DFT results

Within r2SCAN, MgZnRh2N2 (magnesium zinc rhodium nitride) in P4/mmm, No. 123 is found to have a V/N of 12 Å^3/atom.
InGa6As7 (indium gallium arsenide) in I-4m2, No. 119 was studied in PET-MAD-S 1.6 (machine-learned potential), where its Hill-averaged shear modulus GH equals 37.79 GPa, its polycrystalline Young's modulus (Hill) equals 94.05 GPa, its c11 equals 118.3 GPa, its c12 equals 20.94 GPa, its c13 equals 43.95 GPa and its c33 equals 97.28 GPa.
Sr2AsBr in R-3m, No. 166 ((0001) in-plane biaxial strain of +2.4%) was studied in HSE06, where its computed direct band gap equals 2.073 eV.
Ba4PbO5 (barium lead oxide) in I4, No. 79 ((001) in-plane biaxial strain of +2%) was studied in r2SCAN, where its wavenumber of the lowest-lying optical phonon at the Brillouin zone centre (negative if imaginary) equals -90.73 cm⁻¹, its relative permittivity εr (electronic contribution, averaged over directions) equals 4.481, its direction-averaged n(0) equals 2.117 and its linear birefringence (e-ray index minus o-ray index) equals -0.042.
Within MACE-MPA-0 (machine-learned potential), the Mg-Rh-Al compound MgRh2Al in P4/mmm, No. 123 is found to have a formation energy of -0.8 eV per atom.
the V-W compound V4W in R-3m, No. 166 (P = 12 GPa) was studied in BEEF-vdW, where its DOS near EF (about ±0.2 eV) equals 1.421 states/eV per atom.
MgCdZnSe2S in P1, No. 1 was studied in r2SCAN, where its static dielectric constant κ equals 8.
In2Al2PAs3 in P-4m2 was studied in HSE12 (remark: without LO-TO splitting), where its highest optical phonon frequency at Γ equals 382 cm⁻¹.
InB3N4 in P-43m (at 12 GPa) was studied in HSE06+BSE, where its EB of the lowest-lying direct exciton equals 0.285 eV and its BSE refractive index at 589 nm equals 2.365.
Experimentally, NiSi (Pnma) has a highest zone-centre phonon of 398 cm⁻¹ (film, Raman scattering at room temperature). MnP-type nickel monosilicide in Pnma, No. 62 ((100) in-plane biaxial strain of -1%) was studied in GFN1-xTB (tight binding) (remark: doubtful: it relaxed to a cell whose proportions differ from the given one's by over 8%; without LO-TO splitting), where its highest optical phonon frequency at Γ equals 295 cm⁻¹.
NbCu3 in P4/mmm was studied in SG4, where its DOS near EF (about ±0.2 eV) equals 0.535 states/eV per atom and its average Fermi velocity equals 5.219 10⁵ m/s.
the Pd-Pt-Ag-Ga compound PdPtAgGa in I4/mmm, No. 139 (+2% (001) biaxial strain, out-of-plane dimension fixed) was studied in MACE-MPA-0 (machine-learned potential), where its strain energy equals 9.460 meV per atom and its direction-averaged in-plane stress σip (positive for tension) equals 4.535 GPa.
LuTaSe4 (lutetium tantalum selenide) in P2/c, No. 13 was studied in HSE06 (remark: without LO-TO splitting), where its highest optical phonon frequency at Γ equals 272 cm⁻¹.
BeZnTe2 (beryllium zinc telluride) in R3m, No. 160 (+2.4% (0001) biaxial strain, out-of-plane dimension fixed) was studied in PBEsol+D3(BJ), where its strain energy equals 11.03 meV per atom and its direction-averaged in-plane stress σip (positive for tension) equals 3.111 GPa.
Within LDA (VWN), the Ta-Mo compound TaMo5 in P2/m, No. 10 (+2% [100] uniaxial strain) is found to have a DOS near EF (about ±0.2 eV) of 0.522 states/eV per atom.
Within BLYP, the Sc-Cu-In compound ScCu4In in F-43m, No. 216 is found to have a DOS near EF (about ±0.2 eV) of 0.146 states/eV per atom.
BaMgPt2Si in I-4m2 was studied in HSE06, where its DOS near EF (about ±0.2 eV) equals 0.460 states/eV per atom.
Within r2SCAN+rVV10, the Zr-V-Fe compound Zr2VFe3 in R-3m, No. 166 (P = 8 GPa) (remark: doubtful) is found to have a DOS near EF (about ±0.2 eV) of 0.732 states/eV per atom, a DOS spin polarization near EF of 24.04 % and a highest spin moment of any atom of 2.155 μB.
the Sr-Mg-Zn-Ga compound SrMgZn2Ga in Imm2, No. 44 was studied in PET-OMAD-S (machine-learned potential) (remark: without LO-TO splitting), where its highest optical phonon frequency at Γ equals 241 cm⁻¹.
the Li-Mg-Hg-Bi compound LiMgHgBi in F-43m, No. 216 was studied in r2SCAN, where its formation energy equals -0.3 eV per atom.
MoOBr2I2 in C2/m, No. 12 was studied in rVV10, where its formation energy equals -1.0 eV per atom.
Within HSE06, AgCuZnGeTe4 in I-4, No. 82 ((001) in-plane biaxial strain of -0.75%) (remark: doubtful) is found to have a computed energy gap of 0.4 eV.
the Ta-Nb-Pt compound Ta2NbPt in Fm-3m, No. 225 was studied in TPSS, where its formation energy equals -0.3 eV per atom.
Within MACE-MPA-0 (machine-learned potential), LaHf2NbO8 in I-4 is found to have a formation energy of -3.4 eV per atom.
RhIr2Al3 in P4/mmm (on the lattice of RhNi2Al3) was studied in HSE06, where its DOS near EF (about ±0.2 eV) equals 0.140 states/eV per atom.
Measurements on ZnSe (F-43m) at ambient pressure find a volume of 22.55 Å³/atom (diffraction). zinc selenide (ZnSe) (P = 0.5 GPa) was studied in r2SCAN, where its V/N equals 23 Å^3/atom.
Within r2SCAN, SnV3C2Ge2 in Pmm2 (remark: doubtful) is found to have a formation energy of 0.4 eV per atom.
Y2Se2Te in Immm, No. 71 was studied in LDA, where its formation energy equals -1.8 eV per atom.
the Pt-Ni-Sn compound PtNi5Sn2 in I4/mmm, No. 139 was studied in r2SCAN (remark: doubtful), where its intrinsic resistivity at 300 K equals 35 micro-ohm cm.
Mg3ZnSi2O8 in Cm (+3% uniaxial strain along [001]) was studied in HSE06, where its computed energy gap equals 5.4 eV.
Cd7S2Te5 in R3m, No. 160 was studied in HSE06, where its computed direct band gap equals 0.970 eV.
CsRb3Tl2In2Te4 in Pm, No. 6 was studied in HSE06, where its formation energy equals -0.7 eV per atom.